Computed values

ordered CsEuP0.5As0.5 (P4mm, #99) was studied in MACE-MPA-0 (machine-learned potential), where its Hill-averaged shear modulus GH equals 7.69 GPa, its VRH-averaged elastic modulus E equals 20.49 GPa, its c11 equals 31.35 GPa, its c12 equals 10.12 GPa, its c13 equals 17.02 GPa and its c33 equals 34.08 GPa.
Within r2SCAN, ordered K2LiAl0.5Ga0.5P2 (I222, #23) (under 4 GPa pressure) is found to have a volume per atom of 20.9 Å³/atom.
A sheet of ordered As2S1.5Te1.5 (biaxial in-plane strain ε = +3%) was studied in HSE06@PBE (remark: doubtful), where its electron affinity equals 5.13 eV.
Within MS-B86bl, wurtzite-derived ZnSiN2 is found to have a CBM effective mass of 0.33 m_e.
Within BEEF-vdW, Y2PN2 (I4/mmm, #139) is found to have a density of electronic states g(E) within roughly 0.2 eV on either side of the Fermi level of 0.472 states/eV per atom.
LuTe (lutetium telluride) (P-6m2, #187) was studied in optB88-vdW, where its density of electronic states g(E) within roughly 0.2 eV on either side of the Fermi level equals 1.050 states/eV per atom and its mean Fermi velocity ⟨vF⟩ equals 3.587 10⁵ m/s.
Within SOGGA, Sn2PtTe6 (tin platinum telluride) (P-3m1, #164) (-3.6% biaxial strain parallel to (10-10)) is found to have a calculated band-gap energy of 0.00 eV.
the Ta-Mn-Co-Al compound TaMnCoAl (F-43m, #216) (+0.8% biaxial strain parallel to (110)) was studied in GAM, where its volume per atom equals 13.1 Å³/atom.
Within TPSS, CdZnGeSe4 (I-4) (-4.5% biaxial strain in the (001) plane) is found to have a CBM effective mass of 0.14 m_e.
the Ti-Nb-Fe-Ru compound Ti6Nb3FeRu2 (Cmmm, #65) was studied in HSE06 (remark: doubtful: a missing or small moment may come from starting with too little spin, or none), where its density of electronic states g(E) within roughly 0.4 eV on either side of the Fermi level equals 0.634 states/eV per atom.
CrAg3Te4 (chromium silver telluride) (Ima2, #46) was studied in HSE06, where its calculated band-gap energy equals 0.00 eV.
Within HSEsol, ordered Hf0.5Ti0.5O2 (Pm, #6) is found to have a calculated lowest direct bandgap of 4.227 eV, a harmonic mean of the directional hole effective masses of 1.189 m_e, a Hill-averaged shear modulus GH of 106.8 GPa, a VRH-averaged elastic modulus E of 281.9 GPa, a Hill-averaged Poisson ratio of 0.319 and a polycrystalline longitudinal elastic wave velocity vl of 7.073 km s⁻¹.
Within vdW-DF-C09, TiPtS4 (titanium platinum sulfide) (P2/m, #10) is found to have a harmonic mean of the directional hole effective masses of 0.544 m_e.
CSe2 (P-3m1, #164) was studied in vdW-DF2, where its calculated band-gap energy equals 0.00 eV.
Within PBEsol, Fe2PdCo6 (C2/m) is found to have an enthalpy of formation of 0.05 eV/atom.
Within r2SCAN, Pb2ZrO2Se2 (I4/mmm, #139) (+2% strain applied along the [110] axis) is found to have a harmonic mean of the directional hole effective masses of 0.288 m_e, an elastic strain energy of 5.174 meV atom⁻¹ and an applied uniaxial stress (σ > 0 for tension) of 3.981 GPa.
wurtzite HgTe (P63mc, #186) was studied in r2SCAN (remark: without LO-TO splitting), where its highest Γ-point phonon frequency equals 134 cm-1. In the lab, HgTe (zinc blende, F-43m) shows a highest zone-centre phonon of 116 cm⁻¹ (film, 1.5 K, resonant Raman scattering).
Within PBEsol, PbBe3S3Se (Pmm2, #25) (remark: doubtful) is found to have a harmonic mean of the directional hole effective masses of 0.503 m_e.
Within PBEsol, the Co-Pt-Ni compound CoPtNi6 (P-6m2, #187) is found to have an enthalpy of formation of 0.01 eV/atom.
Within LDA (VWN), Mg2HgBeTe4 (magnesium mercury beryllium telluride) (P3m1, #156) is found to have a CBM effective mass of 0.09 m_e.
Within LAK, ScInSi2O7 (Imma) (-3% biaxial strain in the (001) plane) is found to have a calculated band-gap energy of 3.86 eV.
the Ti-Co compound Ti2Co7 (Fmmm, #69) was studied in PET-OMat-S (machine-learned potential), where its volume per atom equals 11.9 Å³/atom.
Within HSE06, MgZnTe2 (P3m1) is found to have an enthalpy of formation of -0.81 eV/atom.
Co2OS (I-42d) was studied in PBEsol (remark: not the ground state; doubtful), where its enthalpy of formation equals -0.55 eV/atom.